Simulation summary

## GeSSe (P3m1)
LDA results
Voigt–Reuss–Hill shear modulus: 16.25 GPa
isotropic Young's modulus in the Voigt–Reuss–Hill (VRH) scheme: 42.97 GPa
elastic stiffness constant C11: 100.5 GPa
elastic stiffness constant C12: 54.73 GPa
elastic stiffness constant C13: 25.71 GPa
elastic stiffness constant C33: 31.85 GPa

## cubic perovskite NbSrO₃ (Pm-3m)
CHGNet 0.3.0 (machine-learned potential) results
Voigt–Reuss–Hill shear modulus: 54.17 GPa
isotropic Young's modulus in the Voigt–Reuss–Hill (VRH) scheme: 146.1 GPa
elastic stiffness constant C11: 281.8 GPa
elastic stiffness constant C12: 100.4 GPa
elastic stiffness constant C44: 37.85 GPa
VRH Poisson's ratio: 0.349

## AlPt₂ (P6₃/mmc)
SevenNet-l3i5 (machine-learned potential) results
Voigt–Reuss–Hill shear modulus: 27.12 GPa
isotropic Young's modulus in the Voigt–Reuss–Hill (VRH) scheme: 77.82 GPa
VRH Poisson's ratio: 0.435
longitudinal sound speed in the polycrystalline material: 3.910 km/s
polycrystalline transverse sound velocity: 1.330 km/s
Debye temperature Θ_D from the average sound velocity: 182.4 K

## ordered Hf₀.₂₅Zr₀.₇₅S₂ (Pm)
MACE-MPA-0 (machine-learned potential) results
Voigt–Reuss–Hill shear modulus: 33.74 GPa
isotropic Young's modulus in the Voigt–Reuss–Hill (VRH) scheme: 87.54 GPa
VRH Poisson's ratio: 0.297
longitudinal sound speed in the polycrystalline material: 4.982 km/s
polycrystalline transverse sound velocity: 2.676 km/s
Debye temperature Θ_D from the average sound velocity: 323.4 K

## zinc-blende BP (F-43m)
rev-vdW-DF2 results
Voigt–Reuss–Hill shear modulus: 162.8 GPa
isotropic Young's modulus in the Voigt–Reuss–Hill (VRH) scheme: 366.1 GPa
elastic stiffness constant C11: 340.2 GPa
elastic stiffness constant C12: 73.68 GPa
elastic stiffness constant C44: 186.1 GPa
observed: shear modulus = 136 GPa, Young's modulus = 324 GPa, C11 = 315 GPa (cubic, single crystal, 298 K), C12 = 100 GPa (zincblende, 298 K, Brillouin scattering), C44 = 160 GPa (293 K)

## rock-salt ZnO (Fm-3m)
AM05 results
remark: doubtful: the result may have an error that comes from the set-up or the analysis
Voigt–Reuss–Hill shear modulus: 67.06 GPa
isotropic Young's modulus in the Voigt–Reuss–Hill (VRH) scheme: 177.1 GPa
elastic stiffness constant C11: 267.6 GPa
elastic stiffness constant C12: 118.9 GPa
elastic stiffness constant C13: 111.8 GPa
elastic stiffness constant C33: 260.2 GPa
observed: ZnO (P63mc): Young's modulus = 125 GPa (ceramic, approximate, extrapolated to zero porosity, ultrasonic velocity); ZnO (zincite, P63mc): shear modulus = 44.2 GPa (polycrystal, 298 K, 99% dense, ultrasonic interferometry)

## sphalerite ZnTe
PW91 results
Voigt–Reuss–Hill shear modulus: 23.39 GPa
isotropic Young's modulus in the Voigt–Reuss–Hill (VRH) scheme: 60.57 GPa
elastic stiffness constant C44: 31.19 GPa
polycrystalline transverse sound velocity: 2.100 km/s
Debye temperature Θ_D from the average sound velocity: 224.1 K
observed: shear modulus = 23.4 GPa, Young's modulus = 61.1 GPa, C44 = 31.2 GPa (300 K), Debye temperature = 225 K (cubic, single crystal)

## Ga₄SbAs₂P (P-42m)
PET-OMAD-S+D3(BJ) (machine-learned potential) results
Voigt–Reuss–Hill shear modulus: 37.46 GPa
isotropic Young's modulus in the Voigt–Reuss–Hill (VRH) scheme: 94.93 GPa
elastic stiffness constant C11: 101.2 GPa
elastic stiffness constant C12: 50.52 GPa
elastic stiffness constant C13: 51.75 GPa
elastic stiffness constant C33: 101.4 GPa

## ordered AlP₀.₂₅As₀.₇₅ (Pmm2)
PET-MAD-S 1.6 (machine-learned potential) results
Voigt–Reuss–Hill shear modulus: 41.74 GPa
isotropic Young's modulus in the Voigt–Reuss–Hill (VRH) scheme: 104.5 GPa
VRH Poisson's ratio: 0.252
Vickers hardness (empirical model): 6.303 GPa
longitudinal sound speed in the polycrystalline material: 6.102 km/s
polycrystalline transverse sound velocity: 3.512 km/s

## SrLi₄Se₂I₂ (P4/mmm)
MACE-MPA-0 (machine-learned potential) results
Voigt–Reuss–Hill shear modulus: 10.29 GPa
isotropic Young's modulus in the Voigt–Reuss–Hill (VRH) scheme: 26.93 GPa
elastic stiffness constant C11: 38.94 GPa
elastic stiffness constant C12: 17.53 GPa
elastic stiffness constant C13: 15.70 GPa
elastic stiffness constant C33: 36.19 GPa

## In₄PN₃ (P-43m)
r2SCAN results
Voigt–Reuss–Hill shear modulus: 44.85 GPa
isotropic Young's modulus in the Voigt–Reuss–Hill (VRH) scheme: 118.9 GPa
elastic stiffness constant C11: 150.1 GPa
elastic stiffness constant C12: 94.99 GPa
elastic stiffness constant C44: 62.18 GPa
VRH Poisson's ratio: 0.325

## Cu₃Ru₃Sc₂C₂ (Pmmm)
PET-MAD-S 1.6 (machine-learned potential) results
Voigt–Reuss–Hill shear modulus: 71.32 GPa
isotropic Young's modulus in the Voigt–Reuss–Hill (VRH) scheme: 188.2 GPa
energy relative to the P-4m2 ordering: -6.499 meV per atom
VRH Poisson's ratio: 0.319
longitudinal sound speed in the polycrystalline material: 5.877 km/s
polycrystalline transverse sound velocity: 3.029 km/s

## AlGaYN₃ (P3m1)
PBEsol results
remark: doubtful: the cell is unstable against strain in DFT
Voigt–Reuss–Hill shear modulus: 84.04 GPa
isotropic Young's modulus in the Voigt–Reuss–Hill (VRH) scheme: 221.7 GPa
elastic stiffness constant C11: 366.9 GPa
elastic stiffness constant C12: 140.9 GPa
elastic stiffness constant C13: 95.30 GPa
elastic stiffness constant C33: 439.0 GPa

## NiPtCu₂ (R3m)
MACE-MPA-0 (machine-learned potential) results
Voigt–Reuss–Hill shear modulus: 69.66 GPa
isotropic Young's modulus in the Voigt–Reuss–Hill (VRH) scheme: 184.7 GPa
elastic stiffness constant C11: 308.2 GPa
elastic stiffness constant C12: 136.8 GPa
elastic stiffness constant C13: 107.6 GPa
elastic stiffness constant C33: 278.0 GPa

## Ga₄PN₃ (P-43m)
MACE-MPA-0 (machine-learned potential) results
Voigt–Reuss–Hill shear modulus: 51.83 GPa
isotropic Young's modulus in the Voigt–Reuss–Hill (VRH) scheme: 131.4 GPa
elastic stiffness constant C11: 140.9 GPa
elastic stiffness constant C12: 70.96 GPa
elastic stiffness constant C44: 67.47 GPa
VRH Poisson's ratio: 0.268

## Zn₂CaO₃ (C2)
rigid-ion Morse (force field) results
Voigt–Reuss–Hill shear modulus: 21.34 GPa
isotropic Young's modulus in the Voigt–Reuss–Hill (VRH) scheme: 60.33 GPa

## CoFeMn₂ (Pmm2)
MEAM (force field) results
Voigt–Reuss–Hill shear modulus: 50.38 GPa
isotropic Young's modulus in the Voigt–Reuss–Hill (VRH) scheme: 137.5 GPa
VRH Poisson's ratio: 0.364
longitudinal sound speed in the polycrystalline material: 5.458 km/s
polycrystalline transverse sound velocity: 2.521 km/s
Debye temperature Θ_D from the average sound velocity: 371.7 K

## TiTaW2Co12 (Amm2)
EAM (force field) results
Voigt–Reuss–Hill shear modulus: 50.14 GPa
isotropic Young's modulus in the Voigt–Reuss–Hill (VRH) scheme: 138.2 GPa
VRH Poisson's ratio: 0.378
longitudinal sound speed in the polycrystalline material: 4.838 km/s
polycrystalline transverse sound velocity: 2.144 km/s
Debye temperature Θ_D from the average sound velocity: 311.2 K

## Al₄Ni₃ (Cm)
MEAM (force field) results
remark: doubtful: it relaxed to a cell whose proportions differ from the given one's by over 8%
Voigt–Reuss–Hill shear modulus: 54.27 GPa
isotropic Young's modulus in the Voigt–Reuss–Hill (VRH) scheme: 141.4 GPa
VRH Poisson's ratio: 0.303
longitudinal sound speed in the polycrystalline material: 6.118 km/s
polycrystalline transverse sound velocity: 3.251 km/s
Debye temperature Θ_D from the average sound velocity: 458.6 K

## Al4Sb3P (P-43m), on the lattice of Ga4Sb3P
MACE-MPA-0 (machine-learned potential) results
Voigt–Reuss–Hill shear modulus: 28.74 GPa
isotropic Young's modulus in the Voigt–Reuss–Hill (VRH) scheme: 73.83 GPa
elastic stiffness constant C11: 83.23 GPa
elastic stiffness constant C12: 44.00 GPa
elastic stiffness constant C44: 37.13 GPa
VRH Poisson's ratio: 0.284

## FePt₂Co (Pmmm)
MACE-MPA-0 (machine-learned potential) results
Voigt–Reuss–Hill shear modulus: 95.42 GPa
isotropic Young's modulus in the Voigt–Reuss–Hill (VRH) scheme: 249.3 GPa
VRH Poisson's ratio: 0.306
longitudinal sound speed in the polycrystalline material: 4.749 km/s
polycrystalline transverse sound velocity: 2.509 km/s
Debye temperature Θ_D from the average sound velocity: 347.9 K

## ordered In₀.₅Al₀.₅Sb (P-4m2)
PET-MAD-S 1.6 (machine-learned potential) results
Voigt–Reuss–Hill shear modulus: 22.54 GPa
isotropic Young's modulus in the Voigt–Reuss–Hill (VRH) scheme: 58.17 GPa
elastic stiffness constant C11: 81.46 GPa
elastic stiffness constant C12: 21.85 GPa
elastic stiffness constant C13: 36.14 GPa
elastic stiffness constant C33: 65.63 GPa

## SnP (P-3m1)
PET-MAD-S 1.6 (machine-learned potential) results
Voigt–Reuss–Hill shear modulus: 17.37 GPa
isotropic Young's modulus in the Voigt–Reuss–Hill (VRH) scheme: 45.56 GPa
elastic stiffness constant C11: 65.00 GPa
elastic stiffness constant C12: 36.66 GPa
elastic stiffness constant C13: 28.63 GPa
elastic stiffness constant C33: 50.58 GPa

## ScLiO₂ (P-6m2)
rigid-ion Morse (force field) results
Voigt–Reuss–Hill shear modulus: 51.48 GPa
isotropic Young's modulus in the Voigt–Reuss–Hill (VRH) scheme: 139.8 GPa
VRH Poisson's ratio: 0.357
longitudinal sound speed in the polycrystalline material: 8.756 km/s
polycrystalline transverse sound velocity: 4.123 km/s
Debye temperature Θ_D from the average sound velocity: 612.0 K

## SnGeSi₄N₈ (Pm)
PET-OMAD-S (machine-learned potential) results
Voigt–Reuss–Hill shear modulus: 77.55 GPa
isotropic Young's modulus in the Voigt–Reuss–Hill (VRH) scheme: 201.9 GPa
VRH Poisson's ratio: 0.302
Vickers hardness (empirical model): 11.71 GPa
longitudinal sound speed in the polycrystalline material: 8.030 km/s
polycrystalline transverse sound velocity: 4.279 km/s

## ordered InSe₀.₂₅S₀.₇₅ (P3m1)
PET-OMAD-S+D3(BJ) (machine-learned potential) results
Voigt–Reuss–Hill shear modulus: 18.31 GPa
isotropic Young's modulus in the Voigt–Reuss–Hill (VRH) scheme: 47.40 GPa
elastic stiffness constant C11: 76.78 GPa
elastic stiffness constant C12: 30.51 GPa
elastic stiffness constant C13: 19.63 GPa
elastic stiffness constant C33: 58.28 GPa

## AgTi (Pm-3m)
MACE-MPA-0 (machine-learned potential) results
Voigt–Reuss–Hill shear modulus: 27.07 GPa
isotropic Young's modulus in the Voigt–Reuss–Hill (VRH) scheme: 74.59 GPa
elastic stiffness constant C11: 108.8 GPa
elastic stiffness constant C12: 98.21 GPa
elastic stiffness constant C44: 66.95 GPa
VRH Poisson's ratio: 0.378

## ordered InP₀.₈As₀.₂ (R3m)
PET-MAD-S 1.6 (machine-learned potential) results
Voigt–Reuss–Hill shear modulus: 28.51 GPa
isotropic Young's modulus in the Voigt–Reuss–Hill (VRH) scheme: 74.30 GPa
elastic stiffness constant C11: 107.6 GPa
elastic stiffness constant C12: 43.79 GPa
elastic stiffness constant C13: 36.85 GPa
elastic stiffness constant C33: 116.1 GPa

## Ge₂N₂O (Cmc2₁)
PBE results
Voigt–Reuss–Hill shear modulus: 59.39 GPa
isotropic Young's modulus in the Voigt–Reuss–Hill (VRH) scheme: 142.8 GPa
VRH Poisson's ratio: 0.203
longitudinal sound speed in the polycrystalline material: 6.016 km/s
polycrystalline transverse sound velocity: 3.674 km/s

## NaHTeO₄ (P2₁/c)
MACE-MPA-0 (machine-learned potential) results
Voigt–Reuss–Hill shear modulus: 11.66 GPa
isotropic Young's modulus in the Voigt–Reuss–Hill (VRH) scheme: 29.22 GPa
VRH Poisson's ratio: 0.253
longitudinal sound speed in the polycrystalline material: 3.223 km/s
polycrystalline transverse sound velocity: 1.854 km/s
Debye temperature Θ_D from the average sound velocity: 248.1 K

## ReMoC₂S₂ (P2/m)
SevenNet-l3i5 (machine-learned potential) results
Voigt–Reuss–Hill shear modulus: 72.45 GPa
isotropic Young's modulus in the Voigt–Reuss–Hill (VRH) scheme: 192.9 GPa

## MoTiTa₂O₈ (Imm2)
PET-OMat-S (machine-learned potential) results
Voigt–Reuss–Hill shear modulus: 85.12 GPa
isotropic Young's modulus in the Voigt–Reuss–Hill (VRH) scheme: 223.2 GPa